Crystal; Space group; Theory; Formation energy [eV/atom]; lab value
Pb2TiGeO6; P4mm; HSE; -1.85; -
Cu₃AgP₈; No. 4; r²SCAN; -0.13; -
ZrCuBi; No. 129; rev-vdW-DF2; -0.06; -
K6MgCl8; P63/mmc; r²SCAN; -2.21; -
HfTi4Ta4W; P4/m; r²SCAN; 0.12; -
MgNiB₄; No. 65; r²SCAN; -0.18; -
Na₂TaNbO₄; No. 51; r²SCAN; -2.46; -
Li₃Zr₄Ni₄In₃Pb; No. 160; HSE; -0.47; -
MnTi₂O₅; No. 63; r2SCAN+U; -3.00; -
RuOs2GaAlSi3; P-1; r²SCAN; -0.52; -
Ba4MgGe2N6; Fddd; r²SCAN; -0.75; -
AgZnSi₃AsP₄; No. 1; r²SCAN; -0.23; -
Ge₂SeCl₂; No. 160; r2SCAN+D4; -0.56; -
AgGaTeS; No. 24; r²SCAN; -0.45; -
Mg₃Al₄C₄S; No. 166; r²SCAN; -0.41; -
Ca₂MgTe₃; No. 166; r2SCAN+rVV10; -1.60; -
Li2CuGe; F-43m; r²SCAN; -0.33; -
LiNbTcBi; F-43m; HSE; -0.14; -
Ra₅ThAu₂Hg₂; No. 123; GGA-PBEsol; -0.36; -
1T-GeS2; P-3m1; HSE06+D3; -0.31; GeS2 (P21/c): formation enthalpy -125 kJ/mol (at 298 K, by fluorine bomb calorimetry)
SnSiTe₂; No. 8; r²SCAN; 0.03; -
Ra₈Hg₄Sn₃Bi; No. 123; r²SCAN; -0.61; -
PtGe₂S₂; No. 148; r2SCAN+rVV10; -0.45; -
Sc3P2S; Immm; r²SCAN; -1.91; -
RuZn₅; No. 79; r²SCAN; -0.15; -
Ag₂MgSiS₄; No. 82; r2SCANh; -0.82; -
P2Te2S; R-3m; HSE06+D3; 0.13; -
MgCoGe; P4/nmm; GGA-PBEsol; -0.33; -
alpha-PbO2-type MgF₂; -; HSE; -3.68; MgF2 (sellaite, P42/mnm): formation enthalpy -1124.2 kJ/mol (298.15 K)
Ti5W3C8; R-3m; r²SCAN; -0.68; -
Nb₅Zn₂Si; No. 140; r²SCAN; -0.31; -
Zn₂Ga₂O₅; No. 44; r²SCAN; -1.79; -